Simulation summary

With r2SCAN, we obtain for monoclinic CsCdAsO₄ (space group Cc) an ε∞ of 2.86, a lowest zone-centre optical mode frequency of 33 cm^-1 and a highest phonon frequency at Γ with the non-analytical term correction of 898 cm^-1.

With r2SCAN, we obtain for trigonal LiCaLaN₂ (space group P3m1) an ε∞ of 6.51.

Calculations on tetragonal thorium nitride bromide (space group P4/nmm) with r2SCAN yield an ε∞ of 5.71.

Calculations on orthorhombic NaAl₅Ti₂O₁₂ (space group Pbam) with r2SCAN yield an ε∞ of 3.61, a lowest optic-mode frequency ω_opt,min of 83 cm^-1, a highest phonon frequency at Γ with the non-analytical term correction of 922 cm^-1, a largest principal refractive index of 2.02 and a largest principal Born effective charge of Ti of 6.63 e.

With r2SCAN, we obtain for AuGaCl4 (space group Cmcm) an ε∞ of 3.37.

Calculations on rhombohedral BaHf(BO₃)₂ (space group R3̄) with r2SCAN yield an ε∞ of 3.19, a lowest zone-centre optical mode frequency of 76 cm^-1 and a highest phonon frequency at Γ with the non-analytical term correction of 1406 cm^-1.

With r2SCAN, we obtain for tetragonal BiPaO₄ (space group I4₁/amd) an ε∞ of 6.40, a lowest zone-centre optical mode frequency of 74 cm^-1 and a highest phonon frequency at Γ with the non-analytical term correction of 633 cm^-1.

Calculations on rhombohedral Li₅Ca₄MgAs₅ (space group R3m) with r2SCAN yield an ε∞ of 7.82.

With r2SCAN, we obtain for SnICl (space group P21/c) an ε∞ of 5.77.

Calculations on dmitryivanovite (monocalcium aluminate) with r2SCAN yield an ε∞ of 2.82, a lowest optic-mode frequency ω_opt,min of 75 cm^-1, a highest phonon frequency at Γ with the non-analytical term correction of 934 cm^-1 and a reciprocal effective permittivity for polarons (1/ε∞ − 1/ε0) of 0.249.

Calculations on wurtzite cadmium selenide (space group P6₃mc) with r2SCAN yield an ε∞ of 6.36. Measurements on it find an electronic permittivity of 5.8 (wurtzite).

With r2SCAN, we obtain for antiperovskite Mg₃BiN an ε∞ of 11.84.

With r2SCAN, we obtain for OsSeS (space group Pmn21) an ε∞ of 16.76, a lowest zone-centre optical mode frequency of 116 cm^-1, a highest phonon frequency at Γ with the non-analytical term correction of 433 cm^-1 and a reciprocal effective permittivity for polarons (1/ε∞ − 1/ε0) of 0.0156.

Calculations on trigonal SrAlSiH (space group P3m1) with r2SCAN yield an ε∞ of 11.29, a lowest zone-centre optical mode frequency of 152 cm^-1, a highest phonon frequency at Γ with the non-analytical term correction of 1352 cm^-1 and a mean infrared-active phonon frequency of 205 cm^-1.

Calculations on cubic lithium pertechnetate (space group Fd3̄m) with r2SCAN yield an ε∞ of 2.88, a lowest optic-mode frequency ω_opt,min of 95 cm^-1, a highest phonon frequency at Γ with the non-analytical term correction of 993 cm^-1 and a frequency ω for in-phase motion of lithium and its periodic copies of 317 cm^-1.

Calculations on orthorhombic chromium(VI) oxide (space group Cmcm) with r2SCAN yield an ε∞ of 4.13.

Calculations on cubic Tl₂TeBr₆ (space group Fm3̄m) with r2SCAN yield an ε∞ of 5.11.

Calculations on monoclinic antimony triiodide (space group C2/m) with r2SCAN yield an ε∞ of 5.75, a lowest zone-centre optical mode frequency of 14 cm^-1, a highest phonon frequency at Γ with the non-analytical term correction of 197 cm^-1 and a mean infrared-active phonon frequency of 23 cm^-1. When SbI3 (R-3) is measured, the electronic permittivity is 5.3 (in the basal plane).

Calculations on Li2BeF4 (space group Ama2) with r2SCAN yield an ε∞ of 1.65.

With r2SCAN, we obtain for YBi3O6 (space group Pmn21) an ε∞ of 5.31, a lowest zone-centre optical mode frequency of -20 cm^-1 and a highest phonon frequency at Γ with the non-analytical term correction of 685 cm^-1.

Calculations on Ruddlesden–Popper Sr₃Ti₂O₇ with r2SCAN yield an ε∞ of 4.91, a lowest zone-centre optical mode frequency of 85 cm^-1, a highest phonon frequency at Γ with the non-analytical term correction of 742 cm^-1, a lowest polar phonon frequency of 93 cm^-1 and a static birefringence Δn(0) of 8.32. As measured, Sr3Ti2O7 (I4/mmm) has an electronic permittivity of 4.7 (powder, infrared reflectivity fit).

With r2SCAN, we obtain for rhombohedral TlLuS₂ (space group R3̄m) an ε∞ of 6.72, a lowest optic-mode frequency ω_opt,min of 41 cm^-1 and a highest vibrational frequency of 289 cm^-1.

With HSE06, we obtain for rhombohedral bismuth orthoborate (space group R3) an ε∞ of 3.81, a lowest zone-centre optical mode frequency of 125 cm^-1 and a highest phonon frequency at Γ with the non-analytical term correction of 1372 cm^-1.

Calculations on rhombohedral K₂Pd₃O₄ (space group R3̄m) with PBEsol yield an ε∞ of 4.88, a lowest zone-centre optical mode frequency of 44 cm^-1, a highest phonon frequency at Γ with the non-analytical term correction of 569 cm^-1 and a frequency ω for in-phase motion of potassium and its periodic copies of 100 cm^-1.